Benchmark for NaC2H3N4·2H2O (Pnma)

Volume. Calculations give 8.65 Å³/atom with r2SCAN+rVV10. Experiment gives 9.27 Å³/atom (293 K, diffraction).